Simulation summary

Calculations on PdGaOsAsTe₂ [#14] with rev-vdW-DF2 yield a ρ_calc of 9.31 g cm⁻³ and a decomposition energy ΔEd (compound minus competing phases) of 65 meV/atom.

With r²SCAN, we obtain for AgFeSe₂ [#33] a B0 of 57 GPa.

Calculations on Pr₃Nd₂Pt₂Bi [#42] with r²SCAN yield a B0 of 59 GPa.

Calculations on Mg₃W₂O₁₀ [#136] with r2SCAN+U yield a heat of formation of -2.31 eV per atom.

With RPBE, we obtain for copper monotelluride [#129] (remark: on (001)) a potential of zero charge (RPBE) of 0.17 V and a Cdl (RPBE) of 13.4 μF/cm².

With r2SCAN+rVV10, we obtain for ThOs2P2 [Pnma] a magnetization M of 0.00 Bohr magnetons per atom.

Calculations on GaAl(BO₃)₂ [#148] with r²SCAN yield a B0 of 221 GPa.

With the study of doping limits (r2SCAN, against HSE06's band edges), we obtain for barium copper sulfur fluoride [#129] an EC − EF at the n-type doping limit of 1.86 eV, a Fermi-level limit for hole doping, measured upward from the top of the valence band of -0.56 eV and a larger of the doping-limit offsets EC − E_lim(n) and E_lim(p) − EV of 1.86 eV.

With r²SCAN, we obtain for the BaPdSe₂(130) surface [#63] a γ_surf of 0.48 J m-2.

Calculations on RaIn2Te4 [Cccm] with r2SCAN+rVV10 yield an atomic volume of 39.6 A^3/atom.

Calculations on the TiCoGe(100) surface [#216] with r²SCAN yield an electron work function of 3.60 eV.

Calculations on Pd₆Cu₂AsS [#3] with HSE yield a magnetization M of 0.00 Bohr magnetons per atom.

Calculations on ZnBeSi₂N₄ [#7] with r²SCAN yield a ρ_calc of 4.15 g cm⁻³, a decomposition energy ΔEd (compound minus competing phases) of 42 meV/atom and a cohesive energy of 5.36 eV per atom.

Calculations on K5YZr3Se8 [P3m1] with r2SCAN+rVV10 yield an atomic volume of 27.9 A^3/atom.

With r2SCAN+U+rVV10, we obtain for rhombohedral CrCl3 [R-3] an atomic volume of 22.2 A^3/atom. Experiment gives CrCl3 (P3212) a volume of 22.60 Å³/atom (diffraction).

Calculations on the La₂PtGe(112̄) surface [#11] with r²SCAN yield a γ_surf of 0.85 J m-2.

Calculations on PdAlGe₂Ir₂Te₃ [#14] with r2SCAN+rVV10 yield an atomic volume of 20.3 A^3/atom.

With r²SCAN, we obtain for Cs₈Sn₇MoI₈O₄₈ [#5] a heat of formation of -1.18 eV per atom.

With r²SCAN, we obtain for the (101) surface of Fe4B [P-421c] an electron work function of 3.98 eV.

Calculations on HfHg [#129] with r²SCAN yield a modulus of rigidity of 30 GPa and a tensile modulus of 83 GPa.

Calculations on Y₂FeOs₃Si₄ [#115] with r²SCAN yield a ρ_calc of 9.30 g cm⁻³, a decomposition energy ΔEd (compound minus competing phases) of 18 meV/atom, a cohesive energy of 6.31 eV per atom and a DOS at EF of 0.51 per eV per atom.

Calculations on K₁₅Sc₇Ir₈O₃₀ [#12] with HSE yield an atomic volume of 13.1 A^3/atom.

With r²SCAN, we obtain for MgRh₂IrSnGe [#62] a heat of formation of -0.43 eV per atom.

With r²SCAN, we obtain for PbScS2 [R-3m] a heat of formation of -1.46 eV per atom.